Calculated properties

Formula, Symmetry, System, Functional, Result, experiment
scheelite-type AgTcO4, -, uniaxially strained by +1% along [001], DFT (r2SCAN), cell parameter a 5.270 Å; unit-cell parameter c 11.71 Å; ρ_calc 5.510 g/cm³; average nearest-neighbor distance 1.857 Å; minimum first-shell distance around Ag 2.516 Å; longest Ag–X distance (X = first-shell neighbor) 2.561 Å, "unstrained AgTcO4 (scheelite, I41/a): a = 5.319, c = 11.875 Å (X-ray diffraction)"
WMo3, "Cmmm, #65", uniaxially strained by -1.5% along [010], DFT (PBEsol), cell parameter a 3.152 Å; unit-cell parameter b 4.371 Å; unit-cell parameter c 8.931 Å; ρ_calc 12.73 g/cm³; average nearest-neighbor distance 2.694 Å; minimum first-shell distance around W 2.694 Å, -
Li3SeS2, P4/mmm, at 10 GPa, DFT (PBE), cell parameter a 2.814 Å; unit-cell parameter c 10.34 Å; ρ_calc 3.325 g/cm³; average nearest-neighbor distance 2.576 Å; minimum first-shell distance around Se 2.790 Å; longest Se–X distance (X = first-shell neighbor) 2.814 Å, -
Ni3Cu3Sn2, Amm2, -, DFT (PBEsol), cell parameter a 4.246 Å; unit-cell parameter b 5.356 Å; unit-cell parameter c 9.186 Å; ρ_calc 9.605 g/cm³; average nearest-neighbor distance 2.542 Å; minimum first-shell distance around Sn 2.609 Å, -
Ti5CN4, "I4/m, #87", -, DFT (PBE), cell parameter a 6.742 Å; unit-cell parameter c 4.266 Å; ρ_calc 5.266 g/cm³; average nearest-neighbor distance 2.113 Å, -
Ti2CN, P4/mmm, -, DFT (PBEsol), cell parameter a 3.003 Å; unit-cell parameter c 4.251 Å; ρ_calc 5.275 g/cm³; average nearest-neighbor distance 2.123 Å; minimum first-shell distance around N 2.123 Å; longest N–X distance (X = first-shell neighbor) 2.126 Å, -
HfNbO4, "P-4m2, #115", -, DFT (PBE), cell parameter a 3.578 Å; unit-cell parameter c 5.147 Å; ρ_calc 8.451 g/cm³; average nearest-neighbor distance 2.051 Å; minimum first-shell distance around Hf 2.061 Å; longest Hf–X distance (X = first-shell neighbor) 2.061 Å, -
Ruddlesden–Popper Li2SrTa2O7, "I4/mmm, #139", -, DFT (PBEsol), cell parameter a 3.948 Å; unit-cell parameter c 18.17 Å; ρ_calc 6.750 g/cm³; average nearest-neighbor distance 2.033 Å, "a = 3.95, c = 18.2 Å (diffraction)"
LiW2O4, "Fd-3m, #227", at 3 GPa, DFT (PBEsol), cell parameter a 8.258 Å; ρ_calc 10.35 g/cm³; average nearest-neighbor distance 1.855 Å, -
AgAuF4, "I4/mcm, #140", +2% (001) biaxial strain, DFT (r2SCAN), cell parameter a 5.818 Å; ρ_calc 7.101 g/cm³; minimum first-shell distance around Ag 2.501 Å; longest Ag–X distance (X = first-shell neighbor) 2.501 Å; out-of-plane strain normal to (001) -2.310 %, "unstrained AgAuF4 (I4/mcm): a = 5.791, c = 10.817 Å (synchrotron powder XRD)"
NbMoGe2Si2, "Pm, #6", -0.75% (001) biaxial strain, DFT (r2SCAN), cell parameter a 6.253 Å; unit-cell parameter b 3.365 Å; unit-cell parameter c 8.747 Å; ρ_calc 7.043 g/cm³; average nearest-neighbor distance 2.548 Å; minimum first-shell distance around Mo 2.553 Å, -
InSc2AlO6, "R3, #146", +0.5% (0001) biaxial strain, DFT-LDA, cell parameter a 5.187 Å; unit-cell parameter c 13.78 Å; ρ_calc 5.084 g/cm³; average nearest-neighbor distance 1.961 Å; minimum first-shell distance around Sc 2.019 Å; longest Sc–X distance (X = first-shell neighbor) 2.174 Å, -